When C₁₄H₂₄N₂NiO₁₅P₄ in #15 ((001) in-plane biaxial strain of +1%) is calculated with hybrid DFT (HSE06), the highest spin moment of any atom is 1.742 μ_B.
When Cd₃Be₂STe₄ in #8 is calculated with hybrid DFT (HSE06), the bulk modulus B is 49 GPa.
When 21R-silicon carbide in #160 (under 8 GPa pressure) is calculated with DFT (PBEsol), the V/N is 10.0 Å³ per atom. In experiments on SiC (P3m1) at ambient pressure, the volume is 10.33 Å³/atom (diffraction).
When the Ni-Ag compound Ni₄Ag₅ in #139 is calculated with MACE-MPA-0 (machine-learned potential), the lowest Γ-point phonon frequency excluding acoustic modes (imaginary reported as negative) is 61.13 cm⁻¹.
When the Ti-Mn-Ir-Pt compound TiMnIrPt in #47 (constrained to the TiMnCoPt lattice) is calculated with DFT (r2SCAN) (remark: doubtful: it relaxed to a cell whose proportions differ from the given one's by over 8%), the magnetic moment per atom is 0.95 μB per atom.
We ran PET-MAD-S 1.6 (machine-learned potential) on ordered InAs₀.₂Sb₀.₈ in #166 and found that its lowest Γ-point phonon frequency excluding acoustic modes (imaginary reported as negative) is 38.79 cm⁻¹.
We ran DFT (LDA) on C3H6O in P21/c (at 3 GPa) and found that its average electron effective mass is 2.57 m₀.
When Pt₃SeS₃Te₂ in #156 is calculated with vdW-DF3-opt2 (remark: doubtful: it includes the strain energy of another functional's geometry), the formation energy per atom is -0.38 eV per atom.
We ran DFT (PBEsol) on the Fe-Al compound Fe₇Al₂ in #164 (under 2.5 GPa pressure) and found that its V/N is 11.2 Å³ per atom.
When CdI2-type FeBr2 in P-3m1 (spins 120° spiral) is calculated with DFT (LDA), the density of electronic states g(E) within roughly 0.4 eV on either side of the Fermi level is 1.217 states/eV per atom, the highest spin moment of any atom is 3.248 μ_B and the total energy with respect to the ferromagnetically initialised state is 110.1 meV per Fe atom. Experimentally, FeBr2 (hexagonal, P-3m1) has an ordered moment of 4.4 μB (for Fe, neutron diffraction).
When TiNb₃C₂P₂ in #156 is calculated with r2SCAN+rVV10+SOC, the calculated VBM–CBM gap is 0.00 eV.
We ran SevenNet-0 (machine-learned potential) on the Hf-Pt-Co compound Hf₄Pt₃Co in #6 and found that its lowest Γ-point phonon frequency excluding acoustic modes (imaginary reported as negative) is 38.71 cm⁻¹.
When carbon diselenide (CSe₂) in #136 (under 1.5 GPa pressure) is calculated with DFT (LDA), the calculated VBM–CBM gap is 1.25 eV.
When GeBi2Sb2S7 in P-3m1 is calculated with r2SCAN+rVV10, the V/N is 24.3 Å³ per atom.
We ran rev-vdW-DF2 on hafnium platinum sulfide (HfPtS₄) in #1 (under 1.5 GPa pressure) and found that its hole effective mass mh* harmonically averaged over directions is 0.963 m₀.
We ran DFT (PBEsol) on the Rh-Ni-Ag-Al compound Rh₃Ni₃Ag₂Al₈ in #123 and found that its formation energy per atom is -0.62 eV per atom.